Computed values

* cubic O3SrV (Pm-3m), magnetic moments reversed on every other (001) plane: PBE (remark: doubtful) magnetic moment 0.00 μB/atom
* monoclinic Pt2Se4Te2V (C2/m), -1.6% axial strain in the [010] direction: PBE+D3(BJ) magnetic moment 0.18 μB/atom
* bcc Ir: vdW-DF magnetic moment 0.55 μB/atom
* trigonal Cr2PtSe2Te4 (P3m1): revPBE magnetic moment 0.58 μB/atom
* tetragonal Co8NP (P-42m): PBEsol magnetic moment 0.77 μB/atom
* stannite Cu2MnSnSe4 (I-42m): r2SCAN magnetic moment 0.61 μB/atom
* hexagonal CrN2Zr (P-6m2): revPBE (remark: not the ground state) magnetic moment 0.74 μB/atom
* hexagonal FeMnO6Y2 (P-6m2), under 8 GPa pressure: PBEsol (remark: not the ground state) magnetic moment 0.78 μB/atom
* orthorhombic CaKO4V (Cmcm): PBE+U magnetic moment 0.00 μB/atom
* rhombohedral MnO6SnSr3 (R-3c): PBE+U magnetic moment 0.00 μB/atom
* MoReTe4 (P-6m2): LDA magnetic moment 0.01 μB/atom
* WVO4 (Cmmm), spins ferromagnetic: r2SCAN magnetic moment 0.37 μB/atom
* trigonal CGaGeV (P3m1), under 3 GPa pressure: PBEsol (remark: doubtful) magnetic moment 0.10 μB/atom
* tetragonal O6RuSr2Ti (P4/mmm), using the Sr2HfRuO6 cell parameters: PBE magnetic moment 0.20 μB/atom
* tetragonal Cu3MnNi4 (I4/mmm), +1.5% biaxial (001) strain at constant perpendicular cell length: PBE magnetic moment 0.61 μB/atom
* FeCr2O4 (Fd-3m), +2% uniaxial strain along [110], other dimensions held: PBEsol magnetic moment 0.29 μB/atom [observed: unstrained FeCr2O4 (spinel, Fd-3m): saturation moment per atom 0.12 μB (4 K)]
* CrMnV2O8 (C2/m), -1% biaxial strain in the (001) plane: PBE magnetic moment 0.58 μB/atom
* Bi2RuFeO6 (R3), +3% biaxial strain in the (0001) plane: vdW-DF-cx magnetic moment 0.37 μB/atom
* L10 FeNi (P4/mmm): PBE+rVV10L magnetic moment 1.63 μB/atom [observed: Fe0.5Ni0.5 (alloy, Fm-3m): saturation moment per atom 1.65 μB (magnetisation)]
* tetragonal Cu3Mn5 (I4/mmm): rSCAN (remark: not the ground state) magnetic moment 2.21 μB/atom
* orthorhombic Cd3MnTe4 (Pmm2): LDA magnetic moment 0.00 μB/atom
* trigonal MgNiO2 (P3m1): AM05 magnetic moment 0.50 μB/atom
* cubic BaFe3Mn4O12 (Im-3): r2SCAN magnetic moment 0.00 μB/atom
* BiNiSbTe4, ultrathin sheet: PBEsol magnetic moment 0.00 μB/atom